Calculated properties

At the r2SCAN+rVV10 level, Fm-3m Al(100) on Cmcm InBr(111), fit 4 shows a shortest nearest-neighbor distance across the interface of 2.74 Å and an interface dipole of -0.140 eV. At the r2SCAN+rVV10 level, orthorhombic InGaN2(100) [wurtzite (11-20)]/tetragonal BST50(110) [perovskite (100)] shows an interfacial work of separation of 2.76 J/m², a shortest nearest-neighbor distance across the interface of 1.98 Å and an interface dipole of -0.559 eV. According to r2SCAN+rVV10 with HSE06 band edges, hexagonal aluminum diboride (10-11) on orthorhombic strontium pyroniobate (010) (remark: this method failed a lab check: a barrier's change between two metals on one substrate) has an n-SBH of 0.0241 eV and a p-SBH of 4.03 eV. According to r²SCAN, a (10-12)-oriented surface of Mn5Ge3 (manganese germanide) [P63/mcm] has a γ_surf of 1.15 J/m². At the r2SCAN+rVV10 level, hawleyite (CdS) shows an enthalpy of formation of -0.78 eV atom⁻¹. In experiments on CdS (F-43m), the formation enthalpy is -147.6 kJ/mol (powder, 298 K, oxide melt drop solution calorimetry). According to r2SCAN+rVV10, Ag(001) on V2O5(001) (shcherbinaite structure) (remark: this method failed a lab check: a work of adhesion's change between two substrates) has an interfacial work of separation of 0.820 J/m², a W_adh (upper limit 2 × metal surface energy) of 0.815 J/m² and a Young–Dupré contact angle of 112 degrees. According to r2SCAN+rVV10, Pm-3m YZn(100) on P21/m ZrTe3(001), fit 2 has an interfacial work of separation of 2.08 J/m², a shortest nearest-neighbor distance across the interface of 3.00 Å and a contact potential of -1.80 eV. At the r²SCAN level, double perovskite Ba2InSbO6 shows an enthalpy of formation of -2.41 eV atom⁻¹. At the HSE06 + spin-orbit coupling level, In0.3125Al0.6875N/AlN on Al0.0625Ga0.9375N(0001) shows a conduction band step from the first layer to the second layer of 1.64 eV, a calculated energy gap of the first layer of 2.90 eV and a calculated energy gap of the second layer of 5.11 eV. According to r2SCAN+rVV10, trigonal discandium carbide (0001)/cubic LaPt2(111) has an interfacial work of separation of 2.79 J/m², a shortest nearest-neighbor distance across the interface of 2.84 Å and a contact potential of 0.542 eV. At the r2SCAN+rVV10 level, hexagonal beryllium(0001)/orthorhombic strontium zirconate (010) (remark: this method failed a lab check: work of separation) shows an interfacial work of separation of 1.32 J/m². According to r2SCAN+rVV10 with HSE06 band edges, Fd-3m MgSc2S4(110) on Cmcm Ta3N5(001) has a valence band step from the substrate to the film of -0.582 eV and a conduction band step from the substrate to the film of -0.209 eV. At the HSE06 + spin-orbit coupling level, an AlGaN (Al fraction 0.1875)/InAlN (In fraction 0.125) heterostructure grown on AlN(0001) shows a conduction band step from the first layer to the second layer of 0.365 eV, a calculated energy gap of the first layer of 3.69 eV and a calculated energy gap of the second layer of 4.46 eV. At the HSE06 + spin-orbit coupling level, an In0.25Ga0.75As0.1875Sb0.8125/AlGaSb (Al fraction 0.75) heterostructure grown on GaSb(001) shows a conduction band step from the first layer to the second layer of 0.740 eV, a valence band step from the second layer to the first layer of 0.275 eV, a calculated energy gap of the first layer of 0.335 eV and a calculated energy gap of the second layer of 1.35 eV. According to r2SCAN+rVV10 with HSE06 band edges, cubic silicon(111)/cubic calcium telluride (100) has a valence band step from the substrate to the film of 1.13 eV and a conduction band step from the substrate to the film of 0.222 eV. According to r2SCAN+rVV10 with HSE06 band edges, cubic iridium(111) on cubic germanium(111) (remark: this method failed a lab check: a barrier's change between two metals on one substrate) has an n-SBH of 0.786 eV and a p-SBH of -0.115 eV. In experiments on Ir on Ge, the Schottky barrier for electrons is 0.42 eV (300 K, n-type, highest reported value).